DFT results

GGA-PBEsol run on Ga4GeSiTe2 (I-4, No. 82) (remark: doubtful) finished: average high-frequency dielectric constant = 15.65, orientationally averaged refractive index in the long-wavelength limit = 3.957
r²SCAN run on CrCuSe2 (R3m, No. 160), under 15 GPa finished: computed E_gap = 0.00 eV
r²SCAN run on CoAgTe4 (P2/m), at 1 GPa finished: longest Co–X distance (X = first-shell neighbor) = 2.589 Å, ΔV/V = -2.840 %
GGA-PBEsol run on Ag3La2Zn (Cm, No. 8) finished: longitudinal wave velocity of the polycrystalline aggregate = 3.447 km/s, transverse elastic wave velocity in the polycrystal = 1.603 km/s, Debye temperature from elastic constants = 189.8 K
DFT-LDA run on CsK3S2 (P-4m2, No. 115) finished: harmonic mean of the directional hole effective masses = 2.106 m0
DFT-LDA run on Al2CO (R-3m, No. 166) finished: average electron effective mass = 0.29 m0
r²SCAN run on CoFe2 (I4/mmm, No. 139), under 16 GPa finished: ΔV/V = -6.785 %
DFT-LDA run on YAlSi (P4/nmm) finished: average DOS within approximately ±0.2 eV of the Fermi level = 0.493 states/eV per atom
AM05 run on LiRuBr4 (I-4) (remark: doubtful) finished: average electron effective mass = 3.53 m0
N12 run on AuO2Rh (P63/mmc, No. 194) (remark: doubtful) finished: average high-frequency dielectric constant = 13.57, orientationally averaged refractive index in the long-wavelength limit = 3.683
r²SCAN-L run on AlVO4 (F-43m) finished: computed E_gap = 3.37 eV
r²SCAN run on LaHgSi (I41md) finished: min. optical phonon freq. at Γ (imag. as negative) = 24.07 cm^-1
DFT-LDA run on BMg3N3 (P4/mmm, No. 123), [110] axis strained uniaxially by -2.4% finished: computed minimum direct band gap = 0.455 eV
r²SCAN run on AuEuGe (P-6m2, No. 187) finished: net spin moment = 2.30 μB/atom
r²SCAN run on Ga2GeSe (I-42d, No. 122) finished: min. optical phonon freq. at Γ (imag. as negative) = 69.69 cm^-1, orientation-averaged phonon thermal conductivity at 300 K = 9.909 W/(m K), phonon thermal conductivity perpendicular to the c-axis at 300 K = 9.962 W/(m K), c-axis phonon thermal conductivity κ_ph at T = 300 K = 9.805 W/(m K), isotropic average of the lattice thermal conductivity tensor at 300 K in the absence of isotopic disorder = 10.15 W/(m K)
HISS run on D019 MoCo3 (P63/mmc) finished: computed E_gap = 0.00 eV
GGA-PBEsol run on rock-salt OZn (remark: doubtful) finished: orientation-averaged phonon thermal conductivity at 300 K = 9.630 W/(m K), isotropic average of the lattice thermal conductivity tensor at 300 K in the absence of isotopic disorder = 9.757 W/(m K) [expt.: OZn (P63mc): thermal conductivity 54 W/(m K) (300 K, handbook value)]
HSEsol run on AsIn4PSb2 (Pmm2, No. 25) finished: computed E_gap = 0.25 eV
DFT-LDA run on SeTeY2 (R3m, No. 160), [11-20] axis strained uniaxially by +1.5% (remark: doubtful) finished: average band velocity magnitude at E_F = 2.726 10⁵ m/s
GGA-PBEsol run on Ag4Pd3Pt (C222, No. 21) finished: bulk modulus B = 166 GPa
HSE run on C2CdNiO6 (R-3, No. 148), (0001) biaxial strain, ε = -1% finished: strain perpendicular to the (0001) plane = 1.211 %
PET-OMat-S (machine-learned potential) run on CdInAsTe (R3m) finished: elastic modulus C44 = 13.83 GPa, polycrystalline Poisson's ratio ν (Hill average) = 0.315, longitudinal wave velocity of the polycrystalline aggregate = 3.381 km/s, transverse elastic wave velocity in the polycrystal = 1.756 km/s, Debye temperature from elastic constants = 182.6 K
BEEF-vdW run on AlGa3In3P7 (R3m, No. 160) finished: harmonic mean of the directional hole effective masses = 0.217 m0
r²SCAN run on Ga2In2NSb3 (Cm, No. 8), under 3 GPa (remark: without LO-TO splitting) finished: highest optical phonon frequency at Γ = 575 cm^-1
MACE-MPA-0 (machine-learned potential) run on Nb5W2 (R-3m, No. 166) finished: mean atomic volume = 17.6 Å³ per atom
r²SCAN run on Ga2Se3 (I41md), +2.4% biaxial strain in the (001) plane, other dimensions held finished: total (electronic + ionic) dielectric constant = 8.0
HSEsol run on Ag2Cu (P4/nmm, No. 129) (remark: without LO-TO splitting) finished: highest optical phonon frequency at Γ = 211 cm^-1
HISS run on Al2As7Ga2In3 (I-4m2, No. 119) finished: average electron effective mass = 0.09 m0
GGA-PBEsol run on AgGeInS3Te (P1, No. 1) finished: density ρ = 4.724 g/cm^3, ⟨d_NN⟩ = 2.361 Å, cell parameter a = 5.834 Å, b = 6.010 Å, lattice constant c = 6.440 Å, mean S–neighbor distance (3 nearest neighbors) = 2.417 Å
PBE0-1/3 run on stannite BeCu2S4Sn finished: computed E_gap = 2.74 eV
r²SCAN+SOC run on OTi3 (R-3c, No. 167) finished: mean atomic volume = 13.6 Å³ per atom [expt.: OTi3 (P-31c): volume 13.72 Å³/atom (diffraction)]
HSE run on FrTlIBr (P2/m) finished: average electron effective mass = 0.43 m0